Formula; Symmetry; System; experiment; Method; Remark; Result
ScGaAl2N4; P4/mmm; -; -; r²SCAN; -; cell volume per atom 9 Å³ per atom
NiPdGe2; Pmc2_1; -2.25% uniaxial strain parallel to [010]; -; LDA; -; "electronic DOS in a window of about ±0.2 eV centered on the Fermi energy 0.240 states/eV per atom; ΔE vs. the undeformed cell 2.648 meV/atom; uniaxial stress (+ tensile, − compressive) -2.709 GPa"
Mn2PtNi5; Cmmm; -; -; PW91; -; net magnetic moment μ 1.2 μB/atom
cubic perovskite ZrCaO3; -; -; "a = 4.02 Å (diffraction); ZrCaO3 (perovskite type, Pnma): density 4.621 g/cm³ (X-ray cell volume)"; PBE; -; "density ρ 4.202 g/cc; mean nearest-neighbour distance 2.240 angstrom; cell parameter a 4.138 angstrom; average nearest-neighbor distance at the 6-coordinate Zr site 2.069 angstrom"
Ge2Ga2Te5; P-3m1; +1.6% (0001) biaxial strain; -; rev-vdW-DF2; -; average in-plane normal stress (+ tensile, − compressive) 1.124 GPa
α-Ga; -; +1% (100) biaxial strain; unstrained Ga (Cmce): band gap 0 eV (a metal, no gap); WC; -; theoretical band gap 0.0 eV
Sn2AgCo; P-3m1; -; -; PBEsol; -; formation energy per atom 0.0 eV atom⁻¹
WSeTe; P6_3mc; -2.25% (0001) biaxial strain; -; HSE06; -; theoretical band gap 1.2 eV
Ir3Al4; C2/m; -; -; PBE; doubtful: the cell's symmetry or starting geometry may have kept it from a lower structure; first-shell ⟨d⟩ at the Ir site 2.621 angstrom
half-Heusler BiPtY; -; -; Debye temperature 222 K (single crystal, calorimetric, relaxation calorimetry); BLYP; -; "longitudinal wave velocity of the polycrystalline aggregate 3.515 km s⁻¹; transverse sound velocity vt of the polycrystalline aggregate 1.859 km s⁻¹; elastic Debye temperature θD 206.7 K"
Ba2ZrTiO6; P4/mmm; started as P4mm; -; r²SCAN; doubtful: it includes the strain energy of another functional's geometry; formation energy per atom -3.5 eV atom⁻¹
Nb3Ti2HfN6; C2/m; -1% uniaxial strain parallel to [001]; -; PBEsol; -; "cell parameter a 13.41 angstrom; length of lattice vector b 3.080 angstrom; cell parameter along the c axis 6.116 angstrom; density ρ 8.603 g/cc; mean nearest-neighbour distance 2.131 angstrom; distance from niobium to the closest atom in its first coordination shell 2.146 angstrom"
ScN; Fm-3m; cell parameters taken from TiN; unstrained ScN (Fm-3m): band gap 0.9 eV; r²SCAN+rVV10; -; theoretical band gap 0.0 eV
MoReS4; Cm; -0.5% biaxial strain in the (100) plane; -; PBE+D3(BJ); -; "cell parameter a 12.20 angstrom; length of lattice vector b 3.103 angstrom; cell parameter along the c axis 5.433 angstrom; density ρ 6.705 g/cc; mean nearest-neighbour distance 2.385 angstrom; distance from molybdenum to the closest atom in its first coordination shell 2.397 angstrom"
BaNi2N2O8; R-3; -; -; PW91; -; theoretical minimum direct energy gap 1.345 eV
NbZrBa2O6; P4/mmm; -; -; PBEsol; -; electronic DOS in a window of about ±0.2 eV centered on the Fermi energy 0.215 states/eV per atom
Cr4CaS8; R-3m; spin-paired calculation; -; r²SCAN; doubtful: it includes the strain energy of another functional's geometry; energy referenced to the state obtained from a ferromagnetic (FM) initial guess 1438 meV per Cr atom
defect chalcopyrite Ga2ZnSe4; I-4; -; -; PBEsol; -; cell volume per atom 24 Å³ per atom
YScO3; R-3; -; -; LDA; -; cell volume per atom 12 Å³ per atom
NiAs-type BaO; -; under uniaxial strain of -2.4% in the [1-100] direction, other dimensions fixed; -; PBEsol; doubtful; mh* (harmonic average over directions) 1.082 mₑ
CdZn3S4; P4mm; -; -; rev-vdW-DF2; -; cell volume per atom 21 Å³ per atom
SnGe2Se2Te; Immm; -; -; MACE-MPA-0 (machine-learned potential); -; lowest q = 0 optical phonon frequency ν_opt (minus sign if imaginary) -93.61 cm-1
WTi; Cmmm; +1.5% uniaxial strain parallel to [010]; -; WC; -; "electronic DOS in a window of about ±0.2 eV centered on the Fermi energy 1.325 states/eV per atom; ⟨vF⟩ 4.191 10⁵ m/s"
CaSrAsI; Pmm2; -; -; rev-vdW-DF2; without LO-TO splitting; highest-frequency Γ mode without LO–TO splitting 237 cm-1
Al2GaN3; Cm; Cm ordered phase, 39% dissimilar pairs; -; PBEsol; -; relative energy vs. the Cm ordering with 44% heteroatomic pairs 0.361 meV/atom
VTi2; P-6m2; -; -; SevenNet-0 (machine-learned potential); -; "GH 18.60 GPa; E_VRH 52.91 GPa; single-crystal elastic constant C11 151.7 GPa; single-crystal elastic constant C12 101.7 GPa; single-crystal elastic constant C13 92.95 GPa; single-crystal elastic constant C33 145.9 GPa"
alpha-GeSe; Pnma; -; formation enthalpy -50.3 kJ/mol (298.15 K); MS2; doubtful: it includes the strain energy of another functional's geometry; formation energy per atom -0.2 eV atom⁻¹
Rh2FeMn; P4/mmm; -; -; revPBE; -; "electronic DOS in a window of about ±0.4 eV centered on the Fermi energy 0.905 states/eV per atom; maximum spin magnetic moment on a single atom 3.338 Bohr magnetons"
CdCs2SeSO6; R3m; at 3 gigapascals; -; HSE06@PBE; -; theoretical band gap 4.9 eV
Sn2VS6; P-3m1; -1.5% uniaxial strain parallel to [0001]; -; HSE06; -; maximum spin magnetic moment on a single atom 1.199 Bohr magnetons
CuNaO2; P4/mmm; -; -; WC; doubtful: it includes the strain energy of another functional's geometry; E − E(Cmcm) 228.2 meV/atom
Nb3Ta3C2N4; Cm; +1% (001) biaxial strain; -; PET-OMat-S (machine-learned potential); -; cell volume per atom 11 Å³ per atom